DFT results

DFT-PBEsol run on AsCrTi (P-62m) finished: magnetic moment per atom = 0.00 μB per atom
DFT-r2SCAN run on CaPd2Si2 (I4/mmm), neutral calcium vacancy (VCa) finished: change in net magnetic moment per vacancy = 0.00 Bohr magnetons
DFT-r2SCAN run on Ba2Nb5O9 (P4/mmm), (001) surface (remark: on the BaO side of (001), next to Ba and O) finished: energy barrier for dissociating gaseous H2 on the surface (r²SCAN) = 0.27 eV, E_ads(dissociated H2, adjacent fragments, r2SCAN) = 0.26 eV, r2SCAN transition-state energy for H2 dissociation = 0.27 eV
r²SCAN+rVV10 run on Hf2TiO6 (P21/c) finished: formation energy from the elements = -3.68 eV atom⁻¹
RPBE run on BW2 (I4/mcm) (remark: on (001)) finished: areal double-layer capacitance Cdl from DFT-RPBE = 17.2 μF/cm², DFT-RPBE potential of zero charge (pzc) = 0.06 V
DFT-r2SCAN run on BiO3Sc (R3c), (10-10) slab finished: E_surf = 1.02 J/m²
r²SCANh run on LiO3Ta (Pnma) finished: volume = 10.1 A^3/atom; vs experimental value: LiO3Ta (R3c): volume = 10.56 Å³/atom (diffraction)
DFT-HSE06 run on luzonite (AsCu3S4) finished: calculated direct band gap = 0.87 eV, calculated band gap including spin-orbit coupling = 0.72 eV; vs experimental value: band gap = 1.2 eV
DFT-HSE06 run on Ge7O32WZr8 (I-4) (remark: the magnetic order is undecided) finished: largest atomic magnetic moment = 0.80 Bohr magnetons, Js = 0.05 T
DFT-r2SCAN run on Au7Cu5 (C2/m) finished: compression modulus = 153 GPa
r²SCAN, without spin-orbit coupling, over all directions run on HfO5Te (Cc) finished: average electron effective mass = 0.63 m₀
DFT-r2SCAN run on Fe3Al3Sn2 (P-1) finished: formation energy from the elements = 0.06 eV atom⁻¹
B3LYP run on As8In4O32PrY3 (I-42m) (remark: 4f levels left out) finished: calculated band gap including spin-orbit coupling = 4.40 eV
vdW-DF-cx run on SeTaTi (P4/nmm) finished: formation energy from the elements = -0.78 eV atom⁻¹
G0W0 from r²SCAN run on O4TiZn2 (Imma), start: r²SCAN finished: minimum direct band gap Eg (G0W0 on r2SCAN) = 3.82 eV, r2SCAN-based G0W0 direct–fundamental gap difference = 0.23 eV; vs experimental value: O4TiZn2 (cubic inverse spinel, Fd-3m): optical gap = 3.44 eV (direct Tauc plot, phase assigned within multiphase powder, diffuse reflectance Tauc plot)
DFT-r2SCAN run on La3Sn4 (Cmcm), (0 1 0) slab finished: work function φ = 3.19 eV